Computed values

[an estimate of Ce³⁺'s light (PBEsol ΔSCF and a learned potential's force constants, scaled to measurement)] rhombohedral Lu1 Na1 O2 [R-3m]: estimated Ce³⁺ 5d→4f emission energy = 2.58 eV